| formula | space group | case | measured | functional | remark | result |
|---|---|---|---|---|---|---|
| Mg2Zn2SnPbO8 | C2/m | - | - | DFT (r2SCAN) | without LO-TO splitting | top zone-centre optical mode 627 cm^-1 |
| Na6Ga2As3P | Cm | - | - | DFT (PBEsol) | - | calculated lowest direct band-gap energy E_dir 0.846 eV |
| La2W4SiGe3C2 | I4mm | -1.6% uniaxial strain along [110] | - | PET-MAD-S 1.6 (machine-learned potential) | - | volume per atom 16.5 A^3/atom |
| Mg4S2Se3Zn | Imm2, orthorhombic | +0.75% (001) biaxial strain | - | hybrid DFT (HSE06) | - | calculated lowest direct band-gap energy E_dir 3.603 eV |
| V4AuSiC2 | P-6m2 | - | - | DFT (r2SCAN) | - | density 7.951 g/cc; average nearest-neighbor distance 2.175 angstrom; a 2.947 angstrom; unit-cell parameter c 12.57 angstrom; average distance from the V site to its 3 nearest neighbors 2.014 angstrom |
| Al2CuRh | Pmmm, orthorhombic | using the AgCuAl2 cell parameters | - | DFT (PBEsol) | - | calculated energy gap 0.00 eV |
| GaHf3Ir6Zn2 | Immm, orthorhombic | - | - | DFT (PBEsol) | - | lowest optical phonon frequency at Γ (imaginary shown as negative) 85.73 cm^-1 |
| Hg3Mg2STe4 | R3m, rhombohedral | - | - | DFT (r2SCAN) | - | density 6.030 g/cc; average nearest-neighbor distance 2.735 angstrom; a 4.540 angstrom; unit-cell parameter c 55.20 angstrom; average distance from the Hg site to its first coordination shell 2.758 angstrom |
| SnGe6Si | P3m1 | - | - | r2SCAN-L | - | ΔEf 0.06 eV per atom |
| Al4GaP4Sb | R3m, rhombohedral | - | - | GFN1-xTB (tight binding) | - | volume per atom 22.2 A^3/atom |
| AlIn3P2Sb2 | Cm, monoclinic | - | - | r2SCAN+SOC | - | conduction-band effective mass 0.06 m0 |
| CoNb10Rh | C2/m, monoclinic | -1.5% (100) biaxial strain | - | hybrid DFT (HSE06) | - | volume per atom 16.5 A^3/atom |
| CaCuPtSi2 | I-4m2 | - | - | HSEsol | - | calculated energy gap 0.00 eV |
| CoSi2WZr | I-4m2, tetragonal | -3% (110) biaxial strain | - | DFT (r2SCAN) | - | lowest optical phonon frequency at Γ (imaginary shown as negative) 119.0 cm^-1 |
| SbTe | I4/mmm, tetragonal | - | - | DFT (PBEsol) | - | density of states within about 0.2 eV of the Fermi energy 0.420 states/eV per atom; Fermi velocity averaged over the Fermi surface 11.15 10⁵ m/s |
| AlSeZr | P4/nmm, tetragonal | using the ZrGaSe cell parameters | - | SCAN+rVV10 | - | density of states within about 0.2 eV of the Fermi energy 0.449 states/eV per atom |
| GaAl2P3 | Immm | - | - | GFN1-xTB (tight binding) | - | lowest optical phonon frequency at Γ (imaginary shown as negative) 103.8 cm^-1 |
| CdLi2Te4Th | P2/m, monoclinic | - | - | DFT (PBEsol) | doubtful | average electronic part of the relative permittivity 10.57; directionally averaged long-wavelength refractive index 3.251 |
| AsZr2 | P4/nmm, tetragonal | - | - | hybrid DFT (HSE06) | without LO-TO splitting | top zone-centre optical mode 316 cm^-1 |
| Ga2In3N8Sc3 | P2/m, monoclinic | - | - | GAM | - | conduction-band effective mass 0.19 m0 |
| L12 GeMn3 | Pm-3m, cubic | - | ordered moment = 0.87 μB (powder, for Mn, saturation magnetisation per Mn) | hybrid DFT (HSE06) | - | density of states within about 0.2 eV of the Fermi energy 0.576 states/eV per atom; spin polarisation in the vicinity of the Fermi level -53.82 %; maximum site-projected spin moment 4.334 μB |
| YInGa2N4 | I-4 | -3.6% biaxial strain in the (001) plane, other dimensions held | - | DFT (r2SCAN) | - | lowest optical phonon frequency at Γ (imaginary shown as negative) 142.7 cm^-1; average electronic part of the relative permittivity 6.104; directionally averaged long-wavelength refractive index 2.471; ne − no -0.029 |
| CsGaAsH | P3m1 | - | - | MS1 | - | volume per atom 25.2 A^3/atom |
| elemental silicon-III | - | -1% (111) biaxial strain | - | hybrid DFT (HSE06) | - | strain energy 2.599 meV/atom; mean in-plane stress σ∥ (positive = tensile) -2.274 GPa |
| Ag2Ba2F2SeTe | P4mm, tetragonal | - | - | DFT (r2SCAN) | - | conduction-band effective mass 0.32 m0 |
| lanthanum yttriate | R-3, rhombohedral | - | - | DFT (r2SCAN) | - | lowest optical phonon frequency at Γ (imaginary shown as negative) 122.6 cm^-1 |
| L12 InNi3 | - | uniaxially strained by +2% along [110] | - | r2SCAN+rVV10 | - | density of states within about 0.2 eV of the Fermi energy 0.693 states/eV per atom; Fermi velocity averaged over the Fermi surface 2.932 10⁵ m/s; spin polarisation in the vicinity of the Fermi level -63.72 %; maximum site-projected spin moment 0.366 μB; strain energy 3.067 meV/atom; σ (uniaxial, tension positive) 3.808 GPa |
| BaCaAg2Te2F2 | P4mm | at 3 GPa | - | hybrid DFT (HSE06) | - | calculated lowest direct band-gap energy E_dir 2.377 eV |
| Na2PtIBr5 | P1 | - | - | r2SCAN+D3(BJ) | - | ΔEf -1.17 eV per atom |
| Au2MgZn | P4/mmm, tetragonal | using the Au2AgZn cell parameters | - | MACE-MPA-0 (machine-learned potential) | - | lowest optical phonon frequency at Γ (imaginary shown as negative) 50.48 cm^-1 |
| AlHf2Si2 | Immm, orthorhombic | +1.6% (010) biaxial strain | - | DFT (PBEsol) | - | volume per atom 16.7 A^3/atom |
| Sr2SbSnAs | P21/m | - | - | rMS-RPBEl | doubtful: it includes the strain energy of another functional's geometry | ΔEf -0.79 eV per atom |